DFT results

* tetragonal BiCdO2Br (I4mm, No. 107): HSE calculated band gap 2.64 eV; vs observed: BiCdO2Br (alloy, I4/mmm): band gap = 2.76 eV (nanostructure, diffuse reflectance)
* tetragonal Zn2AuGaTe4 (P-42c, No. 112): r2SCAN+rVV10 formation energy -0.36 eV per atom